Calculated properties

NiAuSn (space group I4/mmm) was studied in HSE, where its volume equals 17.2 Å³/atom.
HfPbO₃ (space group R3m) (at 15 GPa) was studied in HSE, where its volume equals 13.1 Å³/atom. Experimentally, HfPbO3 (Pbam) at ambient pressure has a volume of 14.10 Å³/atom (100 K, diffraction).
Within r²SCAN, IrLaGe (space group P6̄m2) is found to have a volume of 22.6 Å³/atom.
Within BLYP+D3, CsKBr2 (space group R-3m) (at 3 GPa) is found to have a volume of 38.2 Å³/atom.